Task: estimate the r²SCAN+U result for Fe1 Mo1 Na2 O4 [P2/m, #10].
Answer: density ρ 4.87 g/cm3 and decomposition energy ΔE_d (compound minus competing phases) 0 meV per atom

Q: What does DFT-r2SCAN give for Al4 O15 Sr6 Y2 [C2, #5]?
A: The formation energy per atom is -3.35 eV atom⁻¹.

Q: What does r²SCAN+rVV10 give for pyrite-type MgTe2?
A: The cell volume per atom is 29.1 A^3/atom.
In the lab, MgTe2 (Pa-3) shows a volume of 28.89 Å³/atom (diffraction).

Q: What does DFT-HSE06 give for Bi2 Se3 [Fd-3m, #227]?
A: The calculated min. direct gap is 1.31 eV.
Measurements on Bi2 Se3 (tetradymite, R-3m) find a band gap of 0.27 eV (298 K).

Q: What does DFT-r2SCAN give for As4 Ca4 Hf1 [Cc, #9]?
A: The formation energy per atom is -1.28 eV atom⁻¹.

Task: estimate the DFT-r2SCAN result for C1 Ca1 F1 Sc1 [P4/mmm, #123].
Answer: density ρ 3.47 g/cm3, E_coh 5.36 eV atom⁻¹ and density of states at the Fermi energy 0.109 per eV per atom

Q: What does r²SCAN+U give for NiV2O5 [C2/c]?
A: The net magnetic moment μ is 0.00 μB per atom.

Task: estimate the DFT-r2SCAN result for β-V3S.
Answer: net magnetic moment μ 0.00 μB per atom

Q: What does r²SCAN+U+rVV10 give for BaFe2O3(OH)2·9H2O [P-1, #2]?
A: The shear modulus μ is 11 GPa and the Young's modulus is 30 GPa.

Task: estimate the r²SCAN+rVV10 result for Co1 Cu2 Se3 [C2, #5].
Answer: formation energy per atom -0.25 eV atom⁻¹

Q: What does PBEsol+DMFT at 600 K with a fixed double counting, paramagnetic give for Cd1 Se4 Ti2 [C2/m, #12]?
A: The energy gap from paramagnetic DMFT is 0.0 eV, the DMFT mass renormalization is 1.60, the γ per formula unit (DMFT) is 31.2 mJ/(mol K²), the maximum instantaneous local moment along a single axis (DMFT) is 1.59 μB and the maximum persistent local magnetic moment along one axis in the paramagnetic state (DMFT) is 0.52 μB.

Task: estimate the r²SCAN+rVV10 result for Hf3 Te5 [C2/m, #12] (treated as non-magnetic).
Answer: density ρ 8.49 g/cm3, E_coh 4.97 eV atom⁻¹ and density of states at the Fermi energy 0.362 per eV per atom

Q: What does r²SCAN+rVV10 give for TaTe4 [P4/nbm] (remark: the magnetic order is undecided)?
A: The max. atomic moment is 0.16 μB, the saturation magnetisation μ_0M_s is 0.02 T, the unsigned degree of spin polarisation at E_F is 27 % and the energy of the lowest non-ferromagnetic order relative to the ferromagnetic state is 0.0 meV per magnetic atom.

Task: estimate the DFT-HSE06 result for Be1 Bi1 O5 Ru1 [P-1, #2].
Answer: calculated min. direct gap 1.13 eV

Task: estimate the r²SCAN+rVV10 result for Cs2 O3 Pb1 [Cmcm, #63].
Answer: density ρ 6.53 g/cm3, decomposition energy ΔE_d (compound minus competing phases) -70 meV per atom and E_coh 3.63 eV atom⁻¹

Task: estimate the DFT-r2SCAN result for akimotoite (MgSiO3) [R-3].
Answer: formation energy per atom -2.96 eV atom⁻¹
As measured, it has a formation enthalpy of -1490 kJ/mol, or -3.0875 eV/atom (ilmenite, 298 K).

Q: What does PBEsol+DMFT at 600 K with a fixed double counting give for H12 Rh2 Ti1 Y1 [R-3m, #166] (double counting: fixed, bands: pbesol, kelvin: 600)?
A: The relative DMFT spectral weight of the magnetic ions at the poorer gap edge (taken as 0 for no gap or a gap set by a wide band) is 0.00 %.

Task: estimate the G0W0 with spin-orbit coupling result for S2 Sb2 Te1 [R3m, #160].
Answer: calculated band gap E_g 0.52 eV

Q: What does r²SCAN+U give for Ni1 O3 Pb1 [R3c, #161]?
A: The B_0 is 151 GPa.

Q: What does DFT-HSE06 give for Ge1 Na4 O24 Ru4 Sr4 Ti3 [P-43m, #215]?
A: The calculated band gap E_g is 1.07 eV.

Task: estimate the r²SCAN+rVV10 result for S2 Se1 Ti2 [P-1, #2] (remark: the magnetic order is undecided).
Answer: max. atomic moment 0.08 μB, saturation magnetisation μ_0M_s 0.00 T, unsigned degree of spin polarisation at E_F 7 % and energy of the lowest non-ferromagnetic order relative to the ferromagnetic state 0.0 meV per magnetic atom

Q: What does DFT-r2SCAN give for S7 Ti2 Y2 Zn1 [C2/m, #12]?
A: The cell volume per atom is 19.1 A^3/atom.

Task: estimate the r²SCAN+rVV10 result for the Cd1 Mg2 Te3 (010) surface [Cc, #9].
Answer: surface energy γ 0.42 J/m2

Task: estimate the r²SCAN+rVV10 result for Hg2 O7 Ru2 [Fd-3m, #227].
Answer: energy of the lowest non-ferromagnetic order relative to the ferromagnetic state -121 meV per magnetic atom